Relaxed structures from a DFT study of Cr on Pb's site in Pb2ZrTiO6 (R3m)

They can include metastable forms and reference structures, such as a clean host or a free molecule. Learned potentials proposed many of the starting structures, and made any amorphous part.

A periodic cell (CrO36Pb11Ti6Zr6, charge +3, atomic moments summing to 0.9 μB), relaxed in r2SCAN with forces of up to 0.13 eV/Å left:
60
Lattice="5.7339 -6.621 -4.7477 -2.867 8.2762 -4.7477 5.7339 6.621 4.7477" pbc="T T T"
O 4.214 2.422 -7.585
Ti 2.843 1.618 -6.207
O 5.466 -1.697 -5.254
O 4.324 0.857 -5.307
O 2.826 3.301 -5.32
O 4.382 5.612 -5.345
O 1.533 5.935 -5.312
O 7.186 5.89 -5.336
Pb 5.542 3.45 -4.92
Pb 3.031 8.081 -4.619
Zr 5.891 -0.046 -4.113
Zr 2.799 4.819 -3.853
Zr 8.54 5.019 -3.916
O 3.082 6.703 -2.979
O 7.169 -1.059 -2.91
O 4.368 4.019 -2.873
O 7.027 4.098 -2.871
O 1.535 8.965 -2.943
O 7.175 8.975 -2.89
O 4.196 9.08 -2.892
O 3.084 -3.13 -2.845
O 4.177 -0.494 -2.765
O 1.217 4.23 -2.778
O 8.675 6.683 -2.803
O 5.667 1.581 -2.728
Pb -0.16 6.624 -2.623
Pb 5.697 -3.314 -2.46
Pb 8.747 1.786 -2.521
Pb 5.686 6.825 -2.501
Cr 4.339 0.883 -1.72
Ti 5.827 3.484 -1.579
Ti 2.788 -1.732 -1.5
Ti 8.538 -1.617 -1.549
Ti 0.081 3.269 -1.494
Ti 2.876 8.365 -1.494
O 4.255 2.305 -0.739
O 2.975 0.077 -0.648
O 10.026 2.296 -0.588
O 1.521 7.346 -0.613
O 4.344 7.556 -0.566
O 2.815 9.961 -0.592
O 8.275 -0.068 -0.486
O 7.168 2.643 -0.524
O 5.581 4.938 -0.488
O 7.2 7.351 -0.533
O 1.344 2.576 -0.39
O 4.414 12.396 -0.428
Pb 8.598 5.053 -0.195
Pb 11.355 0.105 -0.057
Pb 3.007 4.991 -0.081
Pb 5.61 9.908 -0.018
Zr 8.577 1.77 0.844
Zr 2.784 1.62 0.86
Zr 5.814 6.662 0.94
O 3.107 3.369 1.827
O 7.215 5.619 1.935
O 4.165 5.857 1.903
O 5.693 8.411 1.906
O 4.214 10.611 1.882
Pb 5.539 3.384 2.209

A periodic cell (CrO36Pb11Ti6Zr6, charge -2), relaxed in r2SCAN with forces of up to 0.21 eV/Å left:
60
Lattice="5.7339 -6.621 -4.7477 -2.867 8.2762 -4.7477 5.7339 6.621 4.7477" pbc="T T T"
O 1.622 2.518 -7.642
O 4.314 2.459 -7.611
Ti 2.839 1.628 -6.245
O 4.348 0.907 -5.354
O 5.524 -1.65 -5.302
O 2.951 3.347 -5.334
O 4.426 5.736 -5.272
O 7.241 5.837 -5.346
O 1.518 5.92 -5.287
Pb 5.547 3.375 -4.887
Zr 5.738 -0.037 -3.905
Zr 2.757 4.909 -3.878
Zr 8.536 4.971 -3.884
O 3.997 -0.727 -3
O 4.431 4.197 -2.953
O 8.695 6.738 -2.859
O 1.546 8.986 -2.89
O 7.133 -0.902 -2.767
O 5.561 1.72 -2.78
O 1.297 4.104 -2.786
O 7.062 4.144 -2.781
O 2.984 6.61 -2.715
O 4.316 9.132 -2.653
Pb 5.892 -3.47 -2.57
Pb 8.842 1.602 -2.545
Pb 5.498 6.43 -2.523
Pb -0.077 6.769 -2.469
Cr 4.076 0.95 -1.801
Ti 8.645 -1.685 -1.559
Ti 2.955 -1.603 -1.621
Ti 5.682 3.241 -1.523
Ti 0.061 3.291 -1.523
Ti 2.846 8.286 -1.504
O 4.05 2.702 -0.678
O 8.678 0.008 -0.573
O 2.825 0.072 -0.621
O 9.882 2.569 -0.594
O 5.543 5.034 -0.559
O 4.391 12.253 -0.571
O 1.408 7.428 -0.535
O 4.269 7.511 -0.461
O 7.206 7.478 -0.518
O 2.838 9.903 -0.495
O 7.025 2.493 -0.427
O 1.2 2.508 -0.329
Pb 5.939 -0.158 -0.159
Pb 8.727 4.759 -0.236
Pb 5.47 9.996 -0.16
Pb 0.089 0.085 -0.055
Pb 3.025 5.022 -0.136
Zr 2.977 1.672 0.78
Zr 8.593 1.603 0.864
Zr 5.839 6.655 0.855
O 8.702 3.406 1.84
O 4.147 5.819 1.827
O 2.885 3.41 1.891
O 4.311 10.669 1.851
O 7.064 5.575 1.983
O 5.583 8.325 2.002
Pb 5.897 3.412 2.282

A periodic cell (CrO36Pb11Ti6Zr6, charge -2, atomic moments summing to 1.6 μB), relaxed in r2SCAN with forces of up to 0.13 eV/Å left:
60
Lattice="5.7339 -6.621 -4.7477 -2.867 8.2762 -4.7477 5.7339 6.621 4.7477" pbc="T T T"
O 4.329 2.251 -7.583
Ti 2.898 1.69 -6.315
O 5.787 -1.603 -5.359
O 2.792 3.351 -5.378
O 4.149 5.922 -5.296
O 4.201 0.736 -5.214
Pb 0.2 3.55 -5.139
O 6.986 5.733 -5.093
Pb 2.86 -1.393 -5.021
O 1.205 5.759 -5.049
Pb 5.952 3.391 -4.871
Zr 5.668 0.047 -3.896
Zr 2.935 4.902 -3.888
Zr 8.711 4.952 -3.914
O 4.61 4.188 -3.015
O 1.52 8.966 -2.957
O 7.248 -0.923 -2.935
O 7.232 9.001 -2.891
O 4.308 -1.064 -2.847
O 5.84 1.705 -2.792
O 7.261 3.936 -2.795
O 4.265 8.888 -2.846
O 1.698 3.766 -2.676
O 2.785 6.582 -2.724
O 8.505 6.587 -2.733
Pb 5.938 -3.162 -2.634
Pb 5.936 6.627 -2.566
O 0.393 1.534 -2.539
Pb 8.394 1.746 -2.477
Pb 0.187 6.746 -2.51
Cr 2.349 1.96 -1.987
Ti 2.88 -1.587 -1.581
Ti 8.649 -1.674 -1.517
Ti 5.62 3.309 -1.54
Ti -0.033 3.361 -1.504
Ti 2.946 8.285 -1.544
O 2.636 0.224 -0.824
O 3.99 2.596 -0.802
O 8.483 0.042 -0.577
O 9.871 2.583 -0.587
O 5.674 4.942 -0.587
O 7.144 7.381 -0.552
O 1.384 7.503 -0.551
O 2.843 9.958 -0.613
O 4.142 12.588 -0.552
O 6.943 2.422 -0.4
O 4.208 7.434 -0.385
Pb 0.132 0.094 -0.174
Pb 5.924 -0.052 -0.123
O 1.168 2.494 -0.139
Pb 2.892 5.163 -0.13
Zr 8.627 1.67 0.815
Zr 2.886 1.676 0.854
Zr 5.775 6.69 0.865
O 7.24 5.511 1.726
O 4.551 10.66 1.75
O 2.813 3.308 2.024
O 4.322 5.664 1.955
O 8.485 3.187 2.174
Pb 5.93 3.476 2.153

A periodic cell (CrO36Pb11Ti6Zr6, charge -1, atomic moments summing to 2.5 μB), relaxed in r2SCAN with forces of up to 0.15 eV/Å left:
60
Lattice="5.7339 -6.621 -4.7477 -2.867 8.2762 -4.7477 5.7339 6.621 4.7477" pbc="T T T"
O 4.265 2.42 -7.622
Ti 2.832 1.641 -6.242
O 4.36 0.879 -5.372
O 5.55 -1.676 -5.285
O 2.976 3.336 -5.325
O 1.443 5.823 -5.286
O 4.312 5.819 -5.29
O 7.174 5.811 -5.335
Pb 5.584 3.352 -4.828
Pb 3.162 8.071 -4.799
Zr 5.782 -0.035 -3.995
Zr 2.78 4.875 -3.874
Zr 8.543 5.016 -3.897
O 7.166 -0.913 -2.857
O 4.125 -0.715 -2.877
O 5.564 1.73 -2.859
O 7.074 4.098 -2.853
O 4.418 4.198 -2.892
O 2.991 6.675 -2.887
O 7.311 9.093 -2.85
O 1.269 4.117 -2.811
O 8.664 6.723 -2.84
O 1.469 8.969 -2.831
O 4.22 9.074 -2.841
Pb -0.084 6.808 -2.553
Pb 5.941 -3.321 -2.502
Pb 8.762 1.756 -2.515
Pb 5.553 6.473 -2.476
Cr 3.961 1.01 -1.881
Ti 2.915 -1.661 -1.555
Ti 8.658 -1.648 -1.555
Ti 0.057 3.297 -1.5
Ti 5.758 3.283 -1.536
Ti 2.853 8.314 -1.522
O 2.777 0.059 -0.572
O 4.208 2.525 -0.591
O 9.935 2.495 -0.583
O 5.64 5.005 -0.55
O 1.465 7.361 -0.586
O 4.283 7.428 -0.553
O 4.324 12.279 -0.553
O 8.522 -0.012 -0.538
O 7.124 2.525 -0.515
O 7.226 7.455 -0.494
O 2.881 9.878 -0.523
O 1.249 2.499 -0.364
Pb 0.136 0.131 -0.069
Pb 8.654 4.88 -0.136
Pb 3.005 5.042 -0.095
Pb 5.55 10.004 -0.048
Zr 2.929 1.681 0.844
Zr 8.652 1.628 0.871
Zr 5.812 6.67 0.867
O 8.592 3.407 1.848
O 2.798 3.401 1.921
O 7.109 5.604 1.947
O 4.165 5.778 1.856
O 5.59 8.361 1.943
O 4.276 10.651 1.868
Pb 5.919 3.414 2.242

A periodic cell (CrO36Pb11Ti6Zr6, charge +4), relaxed in r2SCAN with forces of up to 0.42 eV/Å left:
60
Lattice="5.7339 -6.621 -4.7477 -2.867 8.2762 -4.7477 5.7339 6.621 4.7477" pbc="T T T"
O 4.126 2.237 -7.887
Ti 2.771 1.598 -6.239
O 5.886 -1.637 -5.36
O 4.368 0.838 -5.402
O 3.019 3.259 -5.345
O 1.398 5.823 -5.267
O 4.399 -3.997 -5.028
O 4.599 5.707 -5.037
Pb 5.583 3.333 -4.945
Cr -1.957 7.688 -4.456
Zr 5.575 -0.002 -3.952
Zr 2.864 4.978 -3.989
Zr 8.712 4.749 -3.792
O 8.651 6.757 -3.087
O 7.049 -1.094 -2.863
O 1.477 4 -2.862
O 7.068 4.157 -2.856
O 4.112 9.084 -2.931
O 4.137 -0.939 -2.841
O 4.329 3.912 -2.806
O 1.401 8.861 -2.811
Pb 5.544 -3.559 -2.723
O 5.909 1.612 -2.741
O 2.949 6.577 -2.699
Pb 2.619 1.811 -2.57
O 7.158 9.101 -2.636
Pb 8.323 1.582 -2.544
Pb 5.563 6.539 -2.466
Pb 0.248 6.579 -2.453
Ti 2.93 -1.781 -1.715
Ti 8.333 -1.632 -1.735
Ti 5.653 3.297 -1.55
Ti 2.872 8.286 -1.498
Ti -0.016 3.229 -1.437
O 8.347 0.01 -0.639
O 5.683 4.97 -0.584
O 2.838 10.021 -0.604
O 2.457 -0.121 -0.453
O 1.562 2.629 -0.486
O 7.232 2.626 -0.485
O 7.25 7.389 -0.469
O 4.368 7.577 -0.503
O 4.432 2.34 -0.415
Pb 2.656 5.006 -0.411
O 1.543 7.378 -0.447
O 4.057 12.666 -0.421
Pb 8.314 4.859 -0.232
Pb 5.745 0.052 -0.122
Pb 5.793 9.7 -0.131
Zr 8.675 1.479 0.771
Zr 2.936 1.724 0.877
Zr 5.6 6.516 1.004
O 7.17 5.521 1.806
O 5.872 8.323 1.943
Pb 5.947 3.151 2.009
O 4.099 5.621 1.981
O 4.403 10.602 1.981
O 8.49 3.241 2.085
O 2.888 3.194 2.21
O 5.497 6.656 4.202

A periodic cell (CrO36Pb11Ti6Zr6, charge +3, atomic moments summing to 0.9 μB), relaxed in r2SCAN with forces of up to 0.32 eV/Å left:
60
Lattice="5.7339 -6.621 -4.7477 -2.867 8.2762 -4.7477 5.7339 6.621 4.7477" pbc="T T T"
O 4.138 2.282 -7.83
Ti 2.823 1.571 -6.253
O 5.763 -1.653 -5.324
O 4.362 0.871 -5.341
O 2.925 3.25 -5.333
O 1.433 5.811 -5.3
O 4.571 5.701 -5.096
Pb 5.665 3.268 -4.849
Cr -2.01 7.695 -4.459
Zr 5.614 -0.002 -3.931
Zr 2.912 4.944 -3.946
Zr 8.728 4.765 -3.807
O 8.648 6.743 -3.048
O 1.402 4.081 -2.858
O 7.018 4.26 -2.881
O 4.109 9.135 -2.915
O 7.005 -1.136 -2.837
O 4.115 -0.815 -2.79
O 5.944 1.681 -2.816
O 4.299 3.88 -2.837
O 2.938 6.614 -2.753
O 1.416 8.872 -2.826
O 7.157 9.083 -2.651
Pb 5.517 -3.598 -2.632
Pb 8.566 1.531 -2.52
Pb 2.71 1.764 -2.489
Pb 5.724 6.49 -2.453
Pb 0.294 6.555 -2.46
Ti 8.318 -1.645 -1.742
Ti 2.939 -1.719 -1.637
Ti 5.702 3.245 -1.521
Ti 2.907 8.279 -1.495
Ti 0.025 3.266 -1.424
O 8.357 0.01 -0.645
O 5.568 4.957 -0.594
O 2.782 10.003 -0.59
O 2.517 -0.117 -0.457
O 4.4 2.294 -0.489
O 1.562 2.634 -0.502
O 7.191 2.646 -0.477
O 1.552 7.332 -0.471
O 7.238 7.314 -0.544
O 4.355 7.581 -0.516
O 10.076 2.564 -0.391
O 4.126 12.61 -0.431
Pb 2.823 5.038 -0.328
Pb 5.738 0.006 -0.077
Pb 8.462 4.796 -0.146
Pb 5.858 9.746 -0.084
Zr 8.692 1.469 0.787
Zr 2.918 1.698 0.9
Zr 5.676 6.531 0.962
O 7.168 5.518 1.811
O 4.006 5.794 1.856
O 5.886 8.337 1.892
O 8.57 3.302 1.989
O 4.383 10.569 1.965
Pb 5.989 3.155 2.058
O 3.008 3.273 2.146
O 5.458 6.621 4.153

A periodic cell (CrO36Pb11Ti6Zr6, charge +2, atomic moments summing to 1.8 μB), relaxed in r2SCAN with forces of up to 0.10 eV/Å left:
60
Lattice="5.7339 -6.621 -4.7477 -2.867 8.2762 -4.7477 5.7339 6.621 4.7477" pbc="T T T"
O 3.069 0.106 -7.562
O 4.334 2.275 -7.586
Ti 2.948 1.585 -6.138
O 2.803 3.365 -5.46
O 4.107 5.912 -5.355
O 5.723 -1.585 -5.321
O 6.903 5.692 -5.102
O 4.21 0.961 -5.024
O 1.15 5.869 -5.023
Pb 5.791 3.296 -4.866
Cr -2.191 7.939 -4.225
Zr 2.86 4.897 -3.953
Zr 8.591 4.917 -3.986
Zr 5.644 -0.055 -3.858
O 7.722 8.775 -3.763
O 7.215 -0.963 -2.965
O 4.492 4.081 -2.954
O -1.201 4.226 -2.992
O 4.431 9.046 -2.879
O 5.937 1.702 -2.754
O 2.958 6.667 -2.794
O 1.645 9.137 -2.826
Pb 8.438 1.558 -2.657
O 7.263 4.039 -2.747
O 1.456 4.109 -2.743
Pb 0.108 6.299 -2.653
Pb 5.966 -3.266 -2.609
O 4.272 -0.838 -2.548
Pb 2.565 1.484 -2.486
Pb 5.633 6.533 -2.495
Ti 2.874 -1.742 -1.611
Ti 5.69 3.246 -1.551
Ti 8.681 -1.706 -1.538
Ti -0.013 3.281 -1.515
Ti 2.858 8.18 -1.515
O 8.367 0.046 -0.7
O 9.894 2.705 -0.656
O 7.131 7.531 -0.66
O 5.781 4.982 -0.616
O 3.053 9.975 -0.594
O 4.3 2.516 -0.524
O 1.501 7.528 -0.455
O 4.33 7.465 -0.503
O 2.338 0.132 -0.445
O 7.154 2.602 -0.36
O 1.367 2.662 -0.408
Pb 8.375 4.763 -0.382
O 3.983 12.944 -0.409
Pb 5.942 -0.149 -0.183
Pb 2.656 4.894 -0.202
Pb 5.684 9.749 -0.155
Zr 8.807 1.528 0.688
Zr 2.998 1.662 0.867
Zr 5.667 6.502 0.896
O 7.336 5.758 1.768
O 5.84 8.336 1.912
Pb 6.016 2.95 1.99
O 2.691 3.295 2.027
O 4.215 5.643 1.96
O 8.583 3.294 2.093

A periodic cell (CrO36Pb11Ti6Zr6, charge +2, atomic moments summing to 1.8 μB), relaxed in r2SCAN with forces of up to 0.27 eV/Å left:
60
Lattice="5.7339 -6.621 -4.7477 -2.867 8.2762 -4.7477 5.7339 6.621 4.7477" pbc="T T T"
Cr 3.205 1.33 -8.771
O 4.386 2.078 -7.73
Ti 2.862 1.589 -6.073
O 2.906 3.342 -5.441
O 4.138 5.928 -5.395
O 5.84 -1.664 -5.336
O 6.969 5.628 -5.249
O 4.121 0.786 -5.068
O 1.114 5.742 -5.099
Pb 5.77 3.364 -4.861
Zr 5.786 0.035 -3.951
Zr 2.879 4.951 -3.975
Zr 8.588 4.929 -3.947
O 7.528 8.9 -3.38
O 7.282 -0.902 -2.958
O 4.478 4.186 -2.95
O -1.231 4.274 -2.989
O 1.656 -0.748 -2.926
O 7.206 3.963 -2.856
O 2.784 6.704 -2.863
O 4.416 8.891 -2.87
O 1.693 9.265 -2.874
O 4.393 -1.08 -2.794
O 5.711 1.71 -2.79
O 1.453 4.016 -2.834
Pb 5.961 -3.193 -2.664
O 8.509 6.7 -2.731
Pb 0.186 6.345 -2.627
Pb 2.826 1.678 -2.507
Pb 8.587 1.667 -2.506
Pb 5.654 6.606 -2.486
Ti 3.009 -1.543 -1.62
Ti 8.643 -1.634 -1.54
Ti 0.016 3.236 -1.509
Ti 5.761 3.316 -1.534
Ti 2.901 8.258 -1.546
O 8.52 0.023 -0.674
O 3.107 0.097 -0.677
O 9.9 2.683 -0.639
O 5.878 4.991 -0.589
O 7.053 7.615 -0.558
O 3.105 10.028 -0.626
O 1.325 2.346 -0.509
O 7.111 2.454 -0.475
O 4.254 2.687 -0.548
O 4.24 7.344 -0.547
O 1.442 7.611 -0.528
O 3.847 13.216 -0.279
Pb 5.913 -0.029 -0.172
Pb 2.881 4.979 -0.159
Pb 8.564 4.885 -0.147
Pb 5.729 9.907 -0.12
Zr 3.001 1.646 0.762
Zr 8.673 1.662 0.814
Zr 5.73 6.589 0.909
O 2.685 3.31 1.892
O 4.269 5.57 1.881
O 5.625 8.386 1.863
O 8.448 3.344 1.976
Pb 5.729 3.233 2.156

A periodic cell (CrO36Pb11Ti6Zr6, charge +1, atomic moments summing to 2.7 μB), relaxed in r2SCAN:
60
Lattice="5.7339 -6.621 -4.7477 -2.867 8.2762 -4.7477 5.7339 6.621 4.7477" pbc="T T T"
O 4.239 2.139 -7.956
Ti 2.779 1.659 -6.294
O 4.358 0.784 -5.404
O 3.167 3.364 -5.342
O 1.347 5.764 -5.259
O 4.193 5.988 -5.285
O 5.925 -1.779 -5.179
O 7.007 5.776 -5.216
O 1.514 1.067 -5.011
O -1.509 6.337 -4.978
Pb 5.666 3.347 -4.806
Zr 8.568 5.088 -3.957
Zr 5.701 0.041 -3.931
Zr 2.827 4.979 -3.891
O 4.165 -0.879 -2.855
O 4.472 4.293 -2.875
O 4.187 9.169 -2.901
O 7.164 -0.795 -2.813
O 5.588 1.794 -2.839
O 1.459 3.937 -2.786
O 7.197 4.043 -2.765
O 2.845 6.772 -2.836
O -1.348 4.404 -2.707
Pb -0.133 6.672 -2.663
O 1.5 9.228 -2.696
O 7.207 9.185 -2.65
Pb 2.917 1.727 -2.564
Pb 5.919 -3.21 -2.496
Pb 8.629 1.682 -2.544
Pb 5.672 6.532 -2.528
O 8.301 6.606 -2.55
O 1.307 -0.482 -2.343
Ti 2.998 -1.689 -1.632
Ti 8.64 -1.571 -1.49
Ti 0.004 3.296 -1.523
Ti 5.76 3.34 -1.485
Ti 2.868 8.262 -1.513
O 1.23 2.049 -0.644
O 9.889 2.662 -0.557
Pb 8.652 4.976 -0.634
O 4.354 7.508 -0.585
O 3.005 0.073 -0.522
O 8.528 0.075 -0.517
O 4.2 2.692 -0.524
O 5.872 5.079 -0.52
O 3.091 10.054 -0.535
Cr 1.129 0.011 -0.405
O 7.031 2.508 -0.445
O 1.545 7.526 -0.423
Pb 5.966 -0.021 -0.156
Pb 5.666 9.788 -0.163
Pb 2.786 5.099 -0.072
Zr 2.966 1.736 0.891
Zr 8.721 1.678 0.861
Zr 5.737 6.637 0.925
O 5.375 8.488 1.81
O 2.621 3.428 1.923
O 4.119 5.796 1.882
O 8.318 3.444 2.032
Pb 5.889 3.069 2.122

A periodic cell (CrO36Pb11Ti6Zr6, charge +3, atomic moments summing to 0.9 μB), relaxed in r2SCAN with forces of up to 0.34 eV/Å left:
60
Lattice="5.7339 -6.621 -4.7477 -2.867 8.2762 -4.7477 5.7339 6.621 4.7477" pbc="T T T"
O 4.131 2.278 -7.841
Ti 2.799 1.591 -6.266
O 5.878 -1.639 -5.357
O 4.37 0.838 -5.382
O 3.025 3.267 -5.351
O 1.416 5.809 -5.273
O 4.395 -4 -5.043
Pb 5.59 3.343 -4.957
O 4.618 5.703 -5.027
Cr -2.03 7.702 -4.47
Zr 2.874 4.966 -3.979
Zr 5.574 -0.013 -3.938
Zr 8.732 4.764 -3.797
O 8.633 6.743 -3.049
O 7.035 -1.117 -2.86
O 1.478 4.006 -2.858
O 7.069 4.157 -2.873
O 4.111 9.088 -2.932
O 4.119 -0.898 -2.819
O 4.335 3.902 -2.813
O 1.406 8.848 -2.806
Pb 5.561 -3.599 -2.717
O 5.92 1.602 -2.734
O 2.956 6.569 -2.697
O 7.144 9.113 -2.631
Pb 8.323 1.604 -2.543
Pb 2.62 1.757 -2.542
Pb 5.602 6.535 -2.467
Pb 0.223 6.604 -2.457
Ti 8.33 -1.639 -1.742
Ti 2.922 -1.753 -1.645
Ti 5.653 3.293 -1.55
Ti 2.871 8.284 -1.5
Ti -0.016 3.235 -1.442
O 8.325 0.02 -0.652
O 5.678 4.973 -0.591
O 2.833 10.008 -0.602
O 2.502 -0.124 -0.462
O 1.559 2.63 -0.491
O 7.236 2.628 -0.501
O 7.253 7.395 -0.485
O 4.378 7.58 -0.514
O 4.433 2.33 -0.431
Pb 2.652 5.001 -0.421
O 1.551 7.369 -0.442
O 4.087 12.62 -0.448
Pb 8.324 4.864 -0.19
Pb 5.74 0.068 -0.128
Pb 5.817 9.686 -0.144
Zr 8.665 1.49 0.769
Zr 2.918 1.692 0.876
Zr 5.591 6.52 0.996
O 7.16 5.544 1.797
O 5.876 8.328 1.93
O 4.076 5.626 1.953
O 4.412 10.6 1.982
Pb 5.976 3.185 2.068
O 8.478 3.268 2.057
O 2.886 3.189 2.211
O 5.432 6.651 4.167

A periodic cell (CrO78Pb25Ti13Zr13, charge +4), relaxed in r2SCAN:
130
Lattice="11.4679 -3.3105 4.7477 8.6009 1.6552 -9.4954 2.867 8.2762 9.4954" pbc="T T T"
O 9.899 2.258 -7.857
Ti 8.552 1.693 -6.198
O 10.112 0.876 -5.378
O 7.281 0.741 -5.269
O 12.982 0.753 -5.283
O 8.7 3.325 -5.311
Pb 11.409 3.311 -4.817
Zr 17.323 -0.128 -3.917
Zr 11.431 0.02 -3.855
Zr 8.558 5.027 -3.834
O 15.644 -0.711 -2.898
O 5.863 1.734 -2.887
O 11.566 1.789 -2.854
O 17.375 1.758 -2.878
O 10.095 4.062 -2.889
O 12.736 4.259 -2.902
O 12.958 -0.886 -2.841
O 7.084 4.092 -2.841
O 18.675 -0.829 -2.656
Pb 11.415 6.371 -2.742
Pb 14.403 1.481 -2.554
Pb 8.486 1.752 -2.483
Ti 14.308 -1.673 -1.495
Ti 5.707 3.308 -1.533
Ti 11.461 3.271 -1.53
Ti 17.181 3.286 -1.545
O 14.315 0.022 -0.568
O 4.335 2.309 -0.57
O 7.171 2.498 -0.559
O 10.065 2.476 -0.568
O 15.82 2.454 -0.553
O 18.732 2.6 -0.56
O 17.055 4.966 -0.594
O 11.343 5.102 -0.632
O 8.534 -0.019 -0.522
O 12.926 2.643 -0.525
O 2.463 -0.063 -0.44
O 12.7 7.725 -0.441
Pb 17.098 -0.097 -0.092
Pb 11.367 -0.032 -0.057
Pb 5.761 0.087 -0.059
Pb 14.486 4.783 -0.138
Pb 8.516 5.032 -0.138
Cr 12.381 9.359 0.306
Zr 14.282 1.625 0.833
Zr 8.585 1.732 0.87
Zr 2.919 1.77 0.858
Zr 11.592 6.411 0.915
O 11.54 8.435 1.624
O 18.547 5.531 1.819
O 9.844 6.022 1.76
O 11.551 -1.519 1.877
O 4.306 0.651 1.85
O 15.805 0.69 1.886
O 7.066 0.824 1.884
O 10.1 0.786 1.855
O 12.792 0.84 1.9
O 14.547 3.381 1.857
O 8.759 3.452 1.914
O 7.171 5.647 1.914
O 15.641 5.814 1.886
O 2.937 3.36 2.015
O 12.942 5.59 1.987
O 20.28 3.319 2.149
Pb 14.172 -1.568 2.217
Pb 16.99 3.222 2.193
Pb 8.519 -1.501 2.29
Pb 11.379 3.14 2.272
Pb 5.686 3.539 2.277
Pb 8.539 8.188 2.256
Pb 14.58 8.272 2.382
Ti 19.817 5.07 3.007
Ti 11.466 -0.042 3.277
Ti 5.757 0.074 3.25
Ti 8.585 4.972 3.253
Ti 14.373 4.978 3.276
O 15.886 4.16 4.14
O 19.889 6.638 4.117
O 7.207 -0.681 4.216
O 9.985 -0.734 4.183
O 12.972 -0.674 4.2
O 17.166 1.615 4.18
O 5.638 1.689 4.185
O 11.381 1.68 4.174
O 13.075 3.99 4.244
O 7.258 4.121 4.237
O 4.412 4.335 4.205
O 10.146 4.316 4.164
O 14.337 6.587 4.236
O 8.557 6.669 4.157
O 18.892 4.06 4.34
Pb 5.471 6.654 4.483
Pb 8.619 1.522 4.656
Pb 14.32 1.793 4.666
Pb 11.416 6.629 4.711
Pb 17.204 6.736 4.704
Zr 5.765 3.28 5.593
Zr 11.488 3.318 5.576
Zr 17.224 3.364 5.581
Zr 8.564 8.248 5.623
O 7.217 2.34 6.634
O 15.7 2.465 6.602
O 11.557 5.04 6.645
O 10.076 7.306 6.634
O 4.394 7.358 6.556
O 12.948 2.372 6.683
O 9.931 2.592 6.672
O 17.316 5.065 6.689
O 12.796 7.444 6.668
O 5.763 5.025 6.75
O 7.055 7.531 6.788
Pb 8.751 4.839 6.95
Pb 11.272 -0.022 7.022
Pb 14.261 5.054 7.066
Ti 5.814 6.56 7.781
Ti 14.281 1.683 7.991
Ti 11.452 6.67 7.995
O 14.366 3.374 8.921
O 10.086 5.636 8.917
O 12.918 5.826 8.955
O 15.811 5.781 8.972
O 7.081 5.916 9.022
O 18.692 5.924 8.969
O 13.036 0.884 9.115
Pb 11.427 3.422 9.213
Zr 8.497 5.026 10.29
Zr 14.262 4.941 10.467
O 12.694 4.085 11.373
O 8.719 6.678 11.421
O 14.121 5.034 13.68
